Calculated properties

Co2BC3 [Fmmm, orthorhombic] / PBEsol / mean atomic volume 8 Å³ per atom
MgV2O4 [Cmcm], no spin / PBEsol / mean atomic volume 9 Å³ per atom; vs measured: MgV2O4 (Fd-3m): volume = 10.66 Å³/atom (diffraction)
CsRbCaH4 [Cmcm, orthorhombic] / PET-OMat-S (machine-learned potential) / mean atomic volume 23 Å³ per atom
Sc4CoAu2Ga [R-3m, rhombohedral] / HSE06 / mean atomic volume 18 Å³ per atom
GeBr4 [I-42m], at 4.5 GPa / rVV10 / mean atomic volume 27 Å³ per atom; vs measured: GeBr4 (P21/c) at ambient pressure: volume = 34.68 Å³/atom (93 K, diffraction)
TaNi2 [Fd-3m, cubic] / HSE06 / mean atomic volume 13 Å³ per atom; vs measured: TaNi2 (I4/mmm): volume = 13.23 Å³/atom (diffraction)
Ag3AsO4 [P-43n, cubic], -2% biaxial strain in the (001) plane / PET-MAD-S 1.6 (machine-learned potential) / mean atomic volume 14 Å³ per atom; vs measured: unstrained Ag3AsO4 (P-43n): volume = 14.31 Å³/atom (diffraction)
H8Ni3P2O12 [P21/c, monoclinic] / PBEsol / mean atomic volume 8 Å³ per atom
RhNi6Cu [P4/mmm, tetragonal] / PET-OMat-S (machine-learned potential) / mean atomic volume 11 Å³ per atom
Sn6C5Si5 [P3m1] / r²SCAN / mean atomic volume 18 Å³ per atom
Ni5SnP [P4/mmm, tetragonal] / PBEsol / mean atomic volume 12 Å³ per atom
ordered Mg0.5Zn0.5In [R-3m, rhombohedral] / HSE06 / mean atomic volume 22 Å³ per atom